DFT results

At the DFT-PBE level, KLiTa<sub>2</sub>O<sub>6</sub> (R3) (+1% axial strain in the [0001] direction) shows a m<sub>e</sub>* of 1.02 m_0.
At the DFT-PBE level, LuTaO<sub>4</sub> (P-4m2) shows a lowest zone-center optical phonon frequency (negative if imaginary) of -163.9 cm-1, a one-third of the trace of the high-frequency dielectric tensor of 5.854, a zero-frequency electronic refractive index (directional average) of 2.420 and a birefringence n<sub>∥</sub> − n<sub>⊥</sub> relative to the optic axis of -0.282. Measurements on LuTaO4 (M'-type fergusonite, P2/a, P2/c) find an electronic permittivity of 4.18 (ceramic, 300 K, infrared reflectivity fit).
At the DFT-PBEsol level, MnVBiSb (P3m1) (at 2 GPa) shows an atomic volume of 19.8 A^3/atom.
According to optB88-vdW, HfGe<sub>2</sub>TiO<sub>8</sub> (Pmm2) (remark: doubtful: it includes the strain energy of another functional's geometry) has a formation energy from the elements of -2.46 eV per atom.